Computed values

| Formula | Space group | Case | observed | Functional | Formation energy per atom [eV per atom] |
|---|---|---|---|---|---|
| Cs2HfO3 | Cmc21 | - | - | r²SCAN | -2.62 |
| GaZr3C | Cmcm | - | - | PBEsol | -0.74 |
| Pd7Co3 | C2/m | - | - | r²SCAN | 0.01 |
| Al2Ti5N3 | R-3m | - | - | r²SCAN | -1.42 |
| HgBeSe2 | Pna21 | - | - | r2SCAN+rVV10 | -0.56 |
| Li3BN2 | P21/c | - | Li3BN2 (phase not stated): formation enthalpy = -534.5 kJ/mol (298 K, oxide melt solution calorimetry) | HSE06 | -0.87 |
| spinel CoCr2O4 | Fd-3m | - | formation enthalpy = -1430 kJ/mol (298 K, thermochemical tables) | r2SCAN+U | -2.13 |
| inverse spinel Al5LiO8 | - | - | - | r²SCAN | -3.23 |
| RhZnLa2O6 | P21/c | - | - | r²SCAN | -2.50 |
| Sc3Ge7 | Cmmm | - | - | r²SCAN | -0.45 |
| CaSr2F6 | P-3m1 | - | - | r2SCAN+rVV10 | -4.27 |
| W5Ge3 | I4/mcm | - | - | r²SCAN | 0.23 |
| BiSb2Se2 | C2/m | ISPIN = 1 | - | r2SCAN+D4 | -0.18 |
| ZrSc8N6 | R-3 | - | - | r2SCAN+rVV10 | -1.79 |
| Li2ZnGe3 | P3m1 | - | - | r2SCAN+rVV10 | -0.22 |
| SrO2 | C2/c | - | SrO2 (I4/mmm): formation enthalpy = -153.6 kcal/mol (298 K) | r2SCAN+rVV10 | -2.16 |
| RhIn24As7Se24 | Cm | - | - | r2SCAN+rVV10 | -0.53 |
| MAX-phase GaTa2C | - | ISPIN = 1 | - | r²SCAN | -0.57 |
| HfCaSi2O7 | C2 | - | - | HSE06 | -3.23 |
| Ir4Ca3Ge4 | I-43m | - | - | r²SCAN | -0.75 |
| ordered Hf0.5Zr0.5O2 | P-1 | - | - | r²SCAN | -3.77 |
| BiPtSb | P213 | - | - | r²SCAN | -0.39 |
| BiRbSiS4 | P21/c | - | - | r²SCAN | -0.93 |
| GaInTe | I41md | - | - | r²SCAN | -0.23 |
| ZrY3O6 | R3 | ISPIN = 1 | - | r²SCAN | -3.69 |
| Al2Nb | P63/mmc | - | - | r²SCAN | -0.36 |
| Y2MoO6 | C2/c | - | - | HSE06 | -3.02 |
| OsTi3Zr2 | R-3m | - | - | r²SCAN | -0.30 |
| Ag2W2O7 | P-1 | - | - | r2SCAN+rVV10 | -1.76 |
| Sc2Th | Cmcm | - | - | r²SCAN | 0.07 |
| SnLa2Se | I41/amd | - | - | r2SCAN+rVV10 | -1.61 |
| TiSe | P-6m2 | - | TiSe (phase not stated): formation enthalpy = -222 kJ/mol (298.15 K, provisional value, uncertainty 42 kJ/mol, phase homogeneity range uncertain, calorimetry) | r²SCAN | -1.28 |